DFT results

Task: estimate the DFT (PBEsol) result for SnSSe [R3m] (uniaxial [1-100] strain of -1.6%).
Answer: mean atomic volume 24.6 Å³ per atom

Q: What does DFT (PBEsol) give for AuAgZn2 [Fm-3m]?
A: The mean atomic volume is 15.2 Å³ per atom.
In experiments on it, the volume is 15.60 Å³/atom (diffraction).

Task: estimate the GFN1-xTB (tight binding) result for Sn$_3$Si$_5$ [C2/c].
Answer: mean atomic volume 25.5 Å³ per atom

Task: estimate the DFT (PBE) result for barium sulfide [P6$_3$/mmc] (uniaxial [1-100] strain of +0.8%).
Answer: mean atomic volume 33.4 Å³ per atom
As measured, unstrained BaS (Fm-3m) has a volume of 32.58 Å³/atom (diffraction).

Task: estimate the DFT (PBE) result for iron monoantimonide [P6$_3$/mmc] (alternating spin-up and spin-down (0001) planes).
Answer: mean atomic volume 17.1 Å³ per atom

Q: What does SevenNet-0 (machine-learned potential) give for SiGe [R-3m]?
A: The mean atomic volume is 21.9 Å³ per atom.

Q: What does DFT (PBEsol) give for Ce$_2$NiSi$_3$ [P-6m2] (uniaxial [11-20] strain of +1.5%)?
A: The mean atomic volume is 18.6 Å³ per atom.

Q: What does DFT (PBEsol) give for Ba2BiTaO6 [R-3]?
A: The mean atomic volume is 15.6 Å³ per atom.

Task: estimate the r2SCAN meta-GGA result for barium manganese fluoride [Cmc2$_1$] (alternating spin-up and spin-down (001) planes).
Answer: mean atomic volume 15.8 Å³ per atom
Experiment gives BaMnF4 (Cmc21) a volume of 16.13 Å³/atom (296 K, diffraction).

Task: estimate the MACE-MPA-0 (machine-learned potential) result for Sc$_2$MgCdAl$_2$O$_8$ [Pm].
Answer: mean atomic volume 11.6 Å³ per atom

Task: estimate the DFT (PBE) result for NbSi$_4$C$_3$Ge$_2$ [P3m1].
Answer: mean atomic volume 14.1 Å³ per atom

Task: estimate the PET-OMat-S (machine-learned potential) result for Mg$_2$Zn$_4$S$_5$Se [P3m1].
Answer: mean atomic volume 21.7 Å³ per atom

Task: estimate the PET-OMat-S (machine-learned potential) result for MnP-type PdSi [Pnma].
Answer: mean atomic volume 15.1 Å³ per atom
When it is measured, the volume is 14.65 Å³/atom (diffraction).

Task: estimate the CHGNet 0.3.0 (machine-learned potential) result for Ru$_3$Ir [Imm2].
Answer: mean atomic volume 14.1 Å³ per atom

Task: estimate the DFT-LDA result for PtNi$_3$Si$_4$ [Pm] (under 2.5 GPa pressure).
Answer: mean atomic volume 12.2 Å³ per atom

Q: What does r2SCAN meta-GGA give for Zr$_{10}$AlPb$_6$Sn [P-31m] (uniaxial [11-20] strain of +0.75%)?
A: The mean atomic volume is 22.8 Å³ per atom.

Task: estimate the SevenNet-l3i5 (machine-learned potential) result for AgCd$_2$FeTe$_4$ [Cm] ((001)-plane biaxial strain: +2%).
Answer: mean atomic volume 34.2 Å³ per atom

Q: What does PET-OMAD-S (machine-learned potential) give for GaSbTe$_3$ [Cc]?
A: The mean atomic volume is 32.3 Å³ per atom.

Q: What does r2SCAN meta-GGA give for TaNb$_4$N$_5$ [Cm] ((001)-plane biaxial strain: +1.5%)?
A: The mean atomic volume is 11.1 Å³ per atom.

Task: estimate the MACE-MPA-0 (machine-learned potential) result for Ca$_2$LaNbO$_6$ [P4/mmm].
Answer: mean atomic volume 16.2 Å³ per atom

Q: What does DFT (PBEsol) give for PbGe$_2$Se$_3$ [P-3m1] ((0001)-plane biaxial strain: +1.6%)?
A: The mean atomic volume is 24.0 Å³ per atom.

Task: estimate the SevenNet-0 (machine-learned potential) result for TiVO4 [I41md].
Answer: mean atomic volume 10.6 Å³ per atom

Q: What does DFT-LDA give for LiZn [R-3m]?
A: The mean atomic volume is 13.5 Å³ per atom.
As measured, LiZn (Fd-3m) has a volume of 15.14 Å³/atom (diffraction).

Q: What does PET-OMat-S+D3(BJ) (machine-learned potential) give for RbOH [Cmcm]?
A: The mean atomic volume is 17.0 Å³ per atom.